DFT results

According to r²SCAN, Ni2PbSbTb2 (P-4m2) has a cell volume per atom of 21.9 Å³ per atom. According to r2SCAN+rVV10, GeRb2S3 (C2/m) has a cell volume per atom of 30.0 Å³ per atom. In experiments on GeRb2S3 (C2/m), the volume is 30.40 Å³/atom (296 K, diffraction). At the r²SCAN level, AuLaSc (Pnma) shows a cell volume per atom of 26.1 Å³ per atom. At the r2SCAN+rVV10 level, HRaSbSr (P4/nmm) shows a cell volume per atom of 30.7 Å³ per atom. According to r2SCAN+rVV10, Sn2P2Se6 (Pc) has a cell volume per atom of 26.2 Å³ per atom. As measured, Sn2P2Se6 (P21/c) has a volume of 25.23 Å³/atom (diffraction). At the r2SCAN+rVV10 level, Br3CdRb (Pnma) shows a cell volume per atom of 30.7 Å³ per atom. At the r²SCAN level, PtRhF5 (P2/c) shows a cell volume per atom of 13.2 Å³ per atom. According to r²SCAN, zinc-blende BeS (F-43m) has a cell volume per atom of 14.4 Å³ per atom. At the r²SCAN level, BaF7GaPb (C2/m) shows a cell volume per atom of 16.1 Å³ per atom. According to r²SCAN, BaF6Pt (R-3) has a cell volume per atom of 14.2 Å³ per atom. At the r²SCAN level, Eu2F2N (P-3m1) shows a cell volume per atom of 15.8 Å³ per atom. At the r²SCAN level, BaLuSeSn (Cmcm) shows a cell volume per atom of 30.6 Å³ per atom. According to r2SCAN+rVV10, La2S4TeTi (Pnma) has a cell volume per atom of 24.4 Å³ per atom. According to r²SCAN, AgBa2Pd (Fm-3m) has a cell volume per atom of 31.1 Å³ per atom. According to r²SCAN, ErAuIn (P-62m) has a cell volume per atom of 22.2 Å³ per atom. As measured, ErAuIn (P-62m) has a volume of 21.80 Å³/atom (diffraction). According to GGA-PBE, InLaPt4 (F-43m) has a cell volume per atom of 19.4 Å³ per atom.